{"formula": "Li2 Na2 P2 Sr1", "sg": "R-3m, rhombohedral", "xc": "r2SCAN+D3(BJ)-ATM", "ε_s": 13.1}
{"formula": "Sb2B3P4As", "sg": "R3m", "case": "on the lattice of Al2B3P4As", "xc": "PBEsol", "remark": "without LO-TO splitting", "maximum zone-center phonon frequency (no LO-TO splitting) [1/cm]": 849}
{"formula": "Au1 Se2 Y1", "sg": "R-3m, rhombohedral", "xc": "r2SCAN", "min. optical phonon freq. at Γ (imag. as negative) [1/cm]": 53.20}
{"formula": "Au2 La1 P2 Sr1", "sg": "P-3m1, trigonal", "case": "uniaxial strain ∥ [11-20]: -1.2%", "xc": "PET-OMAD-S (machine-learned potential)", "remark": "without LO-TO splitting", "maximum zone-center phonon frequency (no LO-TO splitting) [1/cm]": 266}
{"formula": "Nb4 W5", "sg": "P-3m1, trigonal", "xc": "PET-OMat-S (machine-learned potential)", "Hill shear modulus [GPa]": 72.19, "Hill Young's modulus E_H [GPa]": 196.3, "elastic tensor component C11 [GPa]": 323.6, "elastic tensor component C12 [GPa]": 182.6, "elastic tensor component C13 [GPa]": 190.9, "elastic tensor component C33 [GPa]": 320.2}
{"formula": "As1 Ba1 Sb1", "sg": "Amm2, orthorhombic", "case": "P = 1.5 GPa", "xc": "r2SCAN+SOC", "V/N [Å³ per atom]": 31.6}
{"formula": "ordered In0.25Ga0.25Al0.5Sb", "sg": "P-42m, tetragonal", "xc": "PET-OMat-S+D3(BJ) (machine-learned potential)", "B_0 [GPa]": 48}
{"formula": "Pb3CdSnTe5", "sg": "R3m", "xc": "r2SCAN", "elastic tensor component C13 [GPa]": 33.64, "elastic tensor component C33 [GPa]": 65.49, "elastic tensor component C44 [GPa]": 19.54, "ν (Hill average)": 0.325, "polycrystalline longitudinal sound velocity [km s⁻¹]": 3.008, "transverse wave speed c_T in a polycrystalline solid [km s⁻¹]": 1.531}
{"formula": "AlVO4", "sg": "F-43m", "xc": "G0W0+BSE", "E_b (lowest direct exciton) [eV]": 2.853, "E_X (lowest bright state) [eV]": 4.732, "BSE refractive index at 589 nm": 1.605}
{"formula": "BeCu2Br4", "sg": "I-42m", "xc": "MACE-MPA-0 (machine-learned potential)", "V/N [Å³ per atom]": 25.2}
{"formula": "Y2Pt2In", "sg": "Immm", "xc": "optB86b-vdW", "remark": "doubtful: it includes the strain energy of another functional's geometry", "E_form [eV per atom]": -1.04}
{"formula": "Al1 Zn3 Zr2", "sg": "Pmm2, orthorhombic", "xc": "r2SCAN", "density [g/cm^3]": 6.517, "average nearest-neighbor distance ⟨d_NN⟩ [Å]": 2.626, "lattice parameter a [Å]": 3.230, "lattice constant b [Å]": 4.303, "c [Å]": 7.434, "avg. NN distance at the Al site (3 neighbors) [Å]": 2.495}
{"formula": "C4 Si3 Ti1", "sg": "P3m1, trigonal", "xc": "PBEsol", "ε_s": 15.1}
{"formula": "Al2 As2 In1 N1", "sg": "P3m1, trigonal", "case": "(0001) biaxial strain, ε = -1%", "xc": "r2SCAN", "min. optical phonon freq. at Γ (imag. as negative) [1/cm]": 58.26}
{"formula": "Cl1 F1 Rb1", "sg": "I4/mmm, tetragonal", "xc": "HSE06", "E_form [eV per atom]": -1.85}
{"formula": "ordered AlP0.5As0.25Sb0.25", "sg": "R3m, rhombohedral", "xc": "PET-OMAD-S (machine-learned potential)", "remark": "without LO-TO splitting", "maximum zone-center phonon frequency (no LO-TO splitting) [1/cm]": 430}
{"formula": "rock-salt ZnO", "sg": "Fm-3m", "case": "+1.5% biaxial strain in the (110) plane", "xc": "rigid-ion Morse (force field)", "V/N [Å³ per atom]": 9.2, "observed": "unstrained ZnO (P63mc): volume 11.90 Å³/atom (293 K, diffraction)"}
{"formula": "O6 Si2 Zr1", "sg": "P-31m, trigonal", "xc": "PBEsol", "min. optical phonon freq. at Γ (imag. as negative) [1/cm]": 206.6, "average ε_∞": 4.216, "linear CTE α_avg (300 K) [×10⁻⁶ K⁻¹]": 3.804, "α_⊥c(300 K) [×10⁻⁶ K⁻¹]": 3.807, "CTE ∥ c at 300 K [×10⁻⁶ K⁻¹]": 3.797, "heat-capacity-weighted average of the mode Grüneisen parameters at 300 K": 1.034}
{"formula": "LiZr3", "sg": "P63/mmc", "xc": "r2SCAN+SOC", "E_form [eV per atom]": 0.27}
{"formula": "Sb1 Sc2 Se1", "sg": "R3m, rhombohedral", "xc": "r2SCAN", "density [g/cm^3]": 5.170, "average nearest-neighbor distance ⟨d_NN⟩ [Å]": 2.848, "lattice parameter a [Å]": 3.928, "c [Å]": 20.95, "avg. NN distance at the Se site (6 neighbors) [Å]": 2.858}
{"formula": "ordered Mg0.2Zn0.8S0.2Se0.8", "sg": "I-4m2, tetragonal", "xc": "DD-r2SCANH", "calculated electronic band gap [eV]": 3.22}
{"formula": "Ir1 Ni1 Si2 Zr1", "sg": "I-4m2, tetragonal", "xc": "HISS", "remark": "without LO-TO splitting", "maximum zone-center phonon frequency (no LO-TO splitting) [1/cm]": 567}
{"formula": "Ag2 Ge1 Hg1 S1 Se3", "sg": "Cm, monoclinic", "case": "(001) biaxial strain, ε = +1%", "xc": "LDA", "remark": "without LO-TO splitting", "maximum zone-center phonon frequency (no LO-TO splitting) [1/cm]": 340}
{"formula": "Ag2 Ca1 Mg2", "sg": "I4/mmm, tetragonal", "xc": "LDA", "calculated electronic band gap [eV]": 0.00}
{"formula": "Al3 Nb2 Pt1", "sg": "Cmmm, orthorhombic", "xc": "PBEsol", "density of states within about 0.2 eV of the Fermi energy [states/eV per atom]": 0.323, "Hill shear modulus [GPa]": 79.73, "Hill Young's modulus E_H [GPa]": 206.5, "ν (Hill average)": 0.295, "polycrystalline longitudinal sound velocity [km s⁻¹]": 5.799, "transverse wave speed c_T in a polycrystalline solid [km s⁻¹]": 3.129}
{"formula": "NaLiCdO2", "sg": "P3m1", "xc": "r2SCANh", "calculated electronic band gap [eV]": 2.26}
{"formula": "IrRhZnGa", "sg": "F-43m", "xc": "optB86b-vdW", "V/N [Å³ per atom]": 13.6}
{"formula": "Cd3 In1 La6", "sg": "Pmm2, orthorhombic", "xc": "HSE06", "calculated electronic band gap [eV]": 0.00}
{"formula": "Au1 Pd2 V1", "sg": "P4/mmm, tetragonal", "case": "uniaxial strain ∥ [100]: -0.75%", "xc": "HSE06", "V/N [Å³ per atom]": 15.0}
{"formula": "HgSnCl6", "sg": "R-3", "xc": "PET-MAD-S 1.6+D3(BJ) (machine-learned potential)", "V/N [Å³ per atom]": 24.7}
{"formula": "Al3 Cu1 Sn2 Y3", "sg": "P-62m, hexagonal", "xc": "HSE06", "min. optical phonon freq. at Γ (imag. as negative) [1/cm]": 90.68}
{"formula": "Al2 Mg1 Se4", "sg": "I-42m, tetragonal", "case": "(001) biaxial strain, ε = -1.5%", "xc": "DD-r2SCANH", "calculated direct gap E_g,dir [eV]": 3.969}